Simulation summary

formula; space group; system; method; remark; result; experiment
C1 Nb1 Si1 Zr1; P6_3mc; -; r2SCAN meta-GGA; -; density of states within about 0.2 eV of the Fermi level 0.513 states/eV per atom; -
Ni1 Pt2 Zr1; P4/mmm; -; GGA-PBEsol; -; "density of states within about 0.2 eV of the Fermi level 0.266 states/eV per atom; mean Fermi velocity 2.667 10⁵ m/s; shear modulus (Hill average) 107.5 GPa; Young's modulus (Hill average) 279.1 GPa; elastic constant C11 338.3 GPa; elastic constant C12 176.7 GPa"; -
ordered In0.75Ga0.25P0.5Sb0.5; R3m; (0001) biaxial strain, ε_∥ = +3.6%, ε_⊥ = 0; GGA-PBEsol; -; "density of states within about 0.2 eV of the Fermi level 0.046 states/eV per atom; energy relative to the unstrained cell 27.38 meV/atom; mean in-plane stress, positive in tension 3.952 GPa"; -
antiperovskite Co3CuN; -; -; optB86b-vdW; -; "density of states within about 0.2 eV of the Fermi level 1.342 states/eV per atom; spin polarisation near the Fermi level -65.28 %; largest spin moment on one atom 1.282 μB"; -
Pt2 Zr1; Immm; -; TM; -; "density of states within about 0.2 eV of the Fermi level 0.599 states/eV per atom; mean Fermi velocity 3.752 10⁵ m/s"; -
Pt1 Te1; R-3m; (0001) in-plane biaxial strain of -1.6%; optB88-vdW; -; "density of states within about 0.2 eV of the Fermi level 0.520 states/eV per atom; mean Fermi velocity 7.000 10⁵ m/s; energy relative to the unstrained cell 5.108 meV/atom; mean in-plane stress, positive in tension -2.183 GPa"; -
MgScPt; Cmcm; -; r2SCAN+SOC; -; density of states within about 0.2 eV of the Fermi level 0.580 states/eV per atom; -
Al5 Ge3 Sr2; P-4m2; -; r2SCAN+rVV10; doubtful; density of states within about 0.2 eV of the Fermi level 0.361 states/eV per atom; -
Co1 Nb3; Pm-3n; -; SCAN; -; density of states within about 0.2 eV of the Fermi level 0.711 states/eV per atom; -
Rh; P6_3/mmc; -; GGA-PBEsol; -; "density of states within about 0.2 eV of the Fermi level 1.451 states/eV per atom; mean Fermi velocity 4.211 10⁵ m/s; Drude plasma energy (mean over directions) 8.250 eV; Drude plasma energy (in the basal plane) 8.198 eV; Drude plasma energy (along c) 8.353 eV; resistivity times mean free path, ρλ (mean over directions) 3.970 10⁻¹⁶ Ω m²"; Rh (Fm-3m): plasma energy 5.19 eV (from infrared Drude fit, optical), plasma energy 4.16 eV (from infrared Drude fit, optical), product of resistivity and mean free path 4.5 10⁻¹⁶ Ω m² (film, by Fuchs' model, Fuchs-Sondheimer fit of resistivity against thickness)
Cu4 Li1 Y1; F-43m; -; r2SCAN-L; -; density of states within about 0.2 eV of the Fermi level 0.646 states/eV per atom; -
Sn1 Ti1 V2; Ama2; using the TiNb2Sn cell parameters; r2SCAN meta-GGA; doubtful; "density of states within about 0.2 eV of the Fermi level 0.989 states/eV per atom; spin polarisation near the Fermi level -24.67 %; largest spin moment on one atom 1.818 μB"; -
F1 K3 O4; I4/mmm; -; r2SCAN-L; -; density of states within about 0.2 eV of the Fermi level 1.321 states/eV per atom; -
Nb1 Ru2; I4/mmm; using the MoRu2 cell parameters; HISS+SOC; -; "density of states within about 0.2 eV of the Fermi level 0.477 states/eV per atom; mean Fermi velocity 5.827 10⁵ m/s"; -
Al3 Ba1 Mg1; I-4m2; uniaxially strained by +2% along [100]; HSE06 hybrid DFT; -; "density of states within about 0.2 eV of the Fermi level 0.296 states/eV per atom; energy relative to the unstrained cell 2.368 meV/atom; uniaxial stress, positive in tension 1.459 GPa"; -
Ag2 In1 Ti1; F-43m; using the ZrAg2In cell parameters; DFT-LDA; -; "density of states within about 0.2 eV of the Fermi level 0.679 states/eV per atom; mean Fermi velocity 3.005 10⁵ m/s"; -
Au2 La1 Pb2; I4/mmm; -; MS2; -; density of states within about 0.2 eV of the Fermi level 0.342 states/eV per atom; -
MoPd4; I4/m; +3% biaxial strain in the (001) plane; DFT-LDA; -; "density of states within about 0.2 eV of the Fermi level 0.767 states/eV per atom; energy relative to the unstrained cell 19.66 meV/atom; mean in-plane stress, positive in tension 6.933 GPa"; -
Ag1 Al1 Au2; P6_3/mmc; -; r2SCAN meta-GGA; -; density of states within about 0.2 eV of the Fermi level 0.325 states/eV per atom; -
ordered Mg0.25Cd0.5Hg0.25Te; P2/m; -; vdW-DF3-opt1; -; density of states within about 0.2 eV of the Fermi level 0.415 states/eV per atom; -
Mo1 Pt4 V1; Pmmm; -; r2SCAN meta-GGA; -; density of states within about 0.2 eV of the Fermi level 0.618 states/eV per atom; -
Cu1 Te4 Zn3; P-43m; (110) biaxial strain, ε_∥ = +2%, ε_⊥ = 0; r2SCAN+SOC; -; density of states within about 0.2 eV of the Fermi level 0.508 states/eV per atom; -
Pd1 Y1; Cmcm; -; r2SCAN meta-GGA; -; density of states within about 0.2 eV of the Fermi level 0.641 states/eV per atom; -
Zn1 Zr5; P-62m; sheared by +2.25% between the [1-100] and [11-20] axes; r2SCAN meta-GGA; -; "density of states within about 0.2 eV of the Fermi level 0.849 states/eV per atom; energy relative to the unstrained cell 1.640 meV/atom; shear stress 1.057 GPa"; -
Rh2 Ta1; P6_3/mmc; -; GGA-PBEsol; -; density of states within about 0.2 eV of the Fermi level 0.867 states/eV per atom; -
Ti3Nb3Ir2; Pmm2; -; GGA-PBEsol; -; "density of states within about 0.2 eV of the Fermi level 0.844 states/eV per atom; shear modulus (Hill average) 83.35 GPa; Young's modulus (Hill average) 221.2 GPa; Poisson's ratio (Hill average) 0.327; longitudinal speed of sound in a polycrystal 5.552 km/s; transverse speed of sound in a polycrystal 2.817 km/s"; -
Ag2 Ca3 Ga1; P4/mmm; -; mBEEF; -; density of states within about 0.2 eV of the Fermi level 0.578 states/eV per atom; -
C1 Si7; Amm2; (010) biaxial strain, ε_∥ = -3%, ε_⊥ = 0; MS0; -; density of states within about 0.2 eV of the Fermi level 0.075 states/eV per atom; -
D019 WCo3; P63/mmc; -3% biaxial strain in the (10-10) plane; optB88-vdW; -; "density of states within about 0.2 eV of the Fermi level 0.780 states/eV per atom; spin polarisation near the Fermi level -7.28 %; largest spin moment on one atom 0.295 μB"; -
Ti2 Zn1 Zr3; P4/mmm; -; GGA-PBEsol; -; "density of states within about 0.2 eV of the Fermi level 1.326 states/eV per atom; shear modulus (Hill average) 32.10 GPa; Young's modulus (Hill average) 87.28 GPa; elastic constant C11 144.1 GPa; elastic constant C12 64.11 GPa; elastic constant C13 98.80 GPa"; -
C4 Ru2 V1 W1; Pmm2; -; LDA+SOC; -; density of states within about 0.2 eV of the Fermi level 0.223 states/eV per atom; -
MgNbPt2; P4/mmm; -; AM05; doubtful; "density of states within about 0.2 eV of the Fermi level 0.403 states/eV per atom; mean Fermi velocity 5.911 10⁵ m/s"; -